DFT results

At the PBEsol level, Sn3Au5Ni4 [P3m1, #156] shows a calculated band-gap energy of 0.00 eV.
At the PBE level, GaCaSiH [P3m1, #156] shows a cell volume per atom of 17.5 Å^3/atom. In the lab, it shows a volume of 17.26 Å³/atom (diffraction).
At the PBE level, anatase-type tin(IV) oxide (remark: doubtful) shows a hole conductivity effective mass (directional harmonic mean) of 4.023 mₑ.
According to PBE, AlAgCaLi [F-43m, #216] has a density of states N(E) averaged over approximately EF ± 0.2 eV of 0.568 states/eV per atom, a mean Fermi speed of 4.705 10⁵ m/s, a Hill shear modulus of 11.13 GPa, a modulus of elasticity (Hill average) of 30.69 GPa, a second-order elastic constant C11 of 54.12 GPa and a second-order elastic constant C12 of 36.20 GPa.
According to PET-OMAD-S (machine-learned potential), InRbS2 [I-42d, #122] has a cell volume per atom of 29.7 Å^3/atom. Experimentally, InRbS2 (C2/c) has a volume of 29.33 Å³/atom (diffraction).
According to PBEsol, Be2MgZn2O5 [Cm] has a cell volume per atom of 9.6 Å^3/atom.
At the PBE level, alpha-GeTe [R3m] (+0.8% biaxial strain in the (0001) plane) shows an E_strain of 0.842 meV atom⁻¹ and a mean in-plane stress σ∥ (positive = tensile) of 0.694 GPa.
According to PBE+D3(BJ), Ag2Mg3S4 [P-43m, #215] has a lowest zone-centre optic mode frequency (negative when imaginary) of 56.79 cm-1.
According to PBEsol, Hg5S2Se2Te [Imm2, #44] (29% unlike-species pairs, Imm2 ordering) has an a of 4.338 angstrom, a length of lattice vector b of 4.338 angstrom, a length of lattice vector c of 30.40 angstrom, a theoretical density of 7.851 g/cm3 and a mean nearest-neighbour (NN) spacing of 2.629 angstrom.
According to LDA+U, TiZrMn2O6 [R3, #146] (+3.6% biaxial strain parallel to (0001)) (remark: not the ground state) has a largest single-site spin moment (m_max) of 4.599 μB.
At the LDA level, PbGeCO [P3m1, #156] shows a cell volume per atom of 15.8 Å^3/atom.
According to PBEsol, Pb2SnGeS6 [Amm2] (remark: doubtful) has a hole conductivity effective mass (directional harmonic mean) of 0.887 mₑ.
According to PBEsol, CuAl [P4/mmm, #123] has a cell volume per atom of 13.0 Å^3/atom. As measured, CuAl (C2/m) has a volume of 14.03 Å³/atom (diffraction).
According to PBE, CdMnTe2 [R3m] (remark: not the ground state) has an a of 4.601 angstrom, a length of lattice vector c of 22.30 angstrom, a theoretical density of 5.147 g/cm3, a mean nearest-neighbour (NN) spacing of 2.772 angstrom, a distance from tellurium to the closest atom in its first coordination shell of 2.729 angstrom and a longest Te–neighbour distance in the first coordination sphere of 2.864 angstrom.
According to MACE-MPA-0 (machine-learned potential), AlB2-type Al2Th (-1.2% strain applied along the [0001] axis) has a lowest zone-centre optic mode frequency (negative when imaginary) of 145.2 cm-1.
At the GFN1-xTB (tight binding) level, Ga2InN3 [I-4m2, #119] (-2% strain applied along the [001] axis) shows a lowest zone-centre optic mode frequency (negative when imaginary) of 88.75 cm-1.
According to PET-MAD-S 1.6 (machine-learned potential), RuSc3C4 [Immm, #71] (-1% biaxial strain parallel to (001)) has a cell volume per atom of 11.3 Å^3/atom. When unstrained RuSc3C4 (Immm) is measured, the volume is 11.51 Å³/atom (293 K, diffraction).
At the PET-OMat-S (machine-learned potential) level, Rb2TaCl6 [Fm-3m] (remark: without LO-TO splitting) shows a highest-frequency Γ mode without LO–TO splitting of 326 cm-1.
At the PBE0 level, Ge5Sn3 [P3m1, #156] (remark: doubtful: the step to a band edge, which was taken from another method's bands, may not hold here) shows a calculated band-gap energy of 0.28 eV.
At the PBE level, SrSnNbTiO6 [F-43m] (at 5 GPa) shows an a of 7.937 angstrom, a theoretical density of 5.887 g/cm3, a mean nearest-neighbour (NN) spacing of 2.140 angstrom, a distance from niobium to the closest atom in its first coordination shell of 1.998 angstrom, a longest Nb–neighbour distance in the first coordination sphere of 1.998 angstrom and a relative volume variation of -2.713 %.
According to LDA, Sn4Ni3 [C2/m, #12] has a cell volume per atom of 17.1 Å^3/atom. Experiment gives it a volume of 17.86 Å³/atom (diffraction).
According to PBE, GeSi7 [P-43m, #215] (-3.6% biaxial strain parallel to (001)) has a theoretical density of 2.804 g/cm3, a mean nearest-neighbour (NN) spacing of 2.345 angstrom, a distance from silicon to the closest atom in its first coordination shell of 2.340 angstrom, a longest Si–neighbour distance in the first coordination sphere of 2.380 angstrom and an out-of-plane strain ε⊥ for the (001) orientation of 2.659 %.
According to SevenNet-l3i5 (machine-learned potential), YCd4AsO4 [P4/mmm] has a Hill shear modulus of 28.71 GPa, a modulus of elasticity (Hill average) of 77.05 GPa, a second-order elastic constant C11 of 143.3 GPa, a second-order elastic constant C12 of 72.27 GPa, a second-order elastic constant C13 of 48.71 GPa and a second-order elastic constant C33 of 115.6 GPa.
According to PET-OMat-S (machine-learned potential), TaZnLi2O4 [P-6m2, #187] has a second-order elastic constant C44 of 65.12 GPa.
At the SevenNet-l3i5 (machine-learned potential) level, GeTeO4 [Cmmm, #65] shows a cell volume per atom of 12.1 Å^3/atom.
At the r²SCAN level, SiGe [P-3m1, #164] shows a θD from the mean sound velocity of 474.0 K.
At the WC level, a 2D sheet of ReMoS2Se2 (uniaxial strain εyy = +1.5%, y in-plane and ⊥ shortest lattice vector) shows a density of states N(E) averaged over approximately EF ± 0.2 eV of 0.461 states/eV per atom.
At the r2SCAN+rVV10 level, Ga4InSb5 [R3m, #160] (remark: doubtful: the gap is so narrow that the bands may be crossed or inverted) shows a calculated band-gap energy of 0.03 eV.
At the optB86b-vdW level, nickel shows a density of states N(E) averaged over approximately EF ± 0.2 eV of 1.688 states/eV per atom, a mean Fermi speed of 2.771 10⁵ m/s, a degree of spin polarisation around EF of -79.69 %, a Hill shear modulus of 98.71 GPa, a modulus of elasticity (Hill average) of 256.4 GPa and a second-order elastic constant C11 of 294.1 GPa. When it is measured, the shear modulus is 76 GPa (typical value), the Young's modulus is 199.5 GPa (soft) and the C11 is 250 GPa (298 K).
At the PBE level, Zn4MgO5 [R3m, #160] (-0.75% biaxial strain parallel to (0001)) shows a calculated band-gap energy of 0.97 eV. As measured, Mg0.2Zn0.8O (wurtzite, P63mc) has a band gap of 3.58 eV (film, 300 K, UV-Vis transmittance and reflectance).
At the PBE level, Ta2ScLuSe8 [Cm, #8] (-3% biaxial strain parallel to (010)) shows a cell volume per atom of 26.5 Å^3/atom.
At the r²SCAN level, B1 yttrium(III) nitride (remark: doubtful: it includes the strain energy of another functional's geometry) shows a ΔEf of -2.03 eV atom⁻¹. As measured, it has a formation enthalpy of -71.5 kcal/mol (fcc, 298 K).